Computed values

TiFe$_2$Ga$_4$ in I4/mmm, tetragonal by r2SCAN meta-GGA → net moment 0.87 μB per atom
MgTe in R-3m by r2SCAN+rVV10 → volume 40.3 Å³ per atom [expt.: MgTe (P63mc): volume = 33.00 Å³/atom (diffraction)]
Pd$_3$Sc$_2$S$_6$ in Im-3m, cubic by r2SCAN with spin-orbit coupling → spin splitting at the valence edge in r2SCAN 0.000 meV, linear coefficient of the valence edge's spin splitting in r2SCAN 0.00 eV Å, share of Rashba's pattern in the valence edge's spins in r2SCAN 0.00 %, spin splitting at the conduction edge in r2SCAN 0.000 meV, linear coefficient of the conduction edge's spin splitting in r2SCAN 0.00 eV Å
K$_2$ZnSb$_2$Te$_5$ in Pnma, orthorhombic by HSEsol → theoretical least direct gap 1.26 eV, density 5.03 g/cm³, energy above competing phases -6 meV/atom